Simulation summary

## NpCuCsS<sub>3</sub> [Cmcm]
DFT (r2SCAN) results
volume: 26.6 Å³ per atom
experiment: volume 25.55 Å³/atom (100 K, diffraction)

## Pd<sub>3</sub>S [Cmcm]
DFT (r2SCAN) results
density: 9.24 g cm⁻³
energy above the convex hull of competing phases: -5 meV/atom
E<sub>coh</sub>: 4.08 eV atom⁻¹
DOS at E<sub>F</sub>: 0.25 per eV per atom
experiment: Pd3S (Ama2): density 9.57 g/cm³ (single crystal, calculated from measured cell, X-ray)

## ordered ZnGa<sub>0.75</sub>Al<sub>1.25</sub>O<sub>4</sub> [P2]
hybrid DFT (HSE06) results
E<sub>form</sub>: -2.43 eV atom⁻¹

## CsK2Cu3P2 [R-3m]
DFT (r2SCAN) results
density: 3.92 g cm⁻³
energy above the convex hull of competing phases: -19 meV/atom
E<sub>coh</sub>: 3.03 eV atom⁻¹

## V<sub>2</sub>AuO<sub>6</sub> [P-1]
r2SCAN+U results
E<sub>form</sub>: -1.79 eV atom⁻¹

## Ta<sub>15</sub>Se<sub>28</sub> [P321]
r2SCAN+rVV10 results
modulus of rigidity: 19 GPa
elastic modulus: 52 GPa

## Ti<sub>36</sub>GaO<sub>18</sub> [P3m1]
DFT (r2SCAN) results
E<sub>form</sub>: -1.93 eV atom⁻¹

## V3Se3I [P3m1]
hybrid DFT (HSE06) results
calculated bandgap: 1.43 eV

## CrSb2O6(SO4)2 [R-3]
DFT (r2SCAN) results
volume: 12.1 Å³ per atom

## BeMg<sub>3</sub>YB<sub>27</sub> [Cm]
DFT (r2SCAN) results
density: 2.94 g cm⁻³
energy above the convex hull of competing phases: 39 meV/atom
E<sub>coh</sub>: 5.83 eV atom⁻¹

## orthorhombic FeS<sub>2</sub>
hybrid DFT (HSE06) results
calculated bandgap: 2.23 eV

## Ta<sub>2</sub>Zn<sub>3</sub>O<sub>8</sub> [C2/c]
DFT (r2SCAN) results
E<sub>form</sub>: -2.44 eV atom⁻¹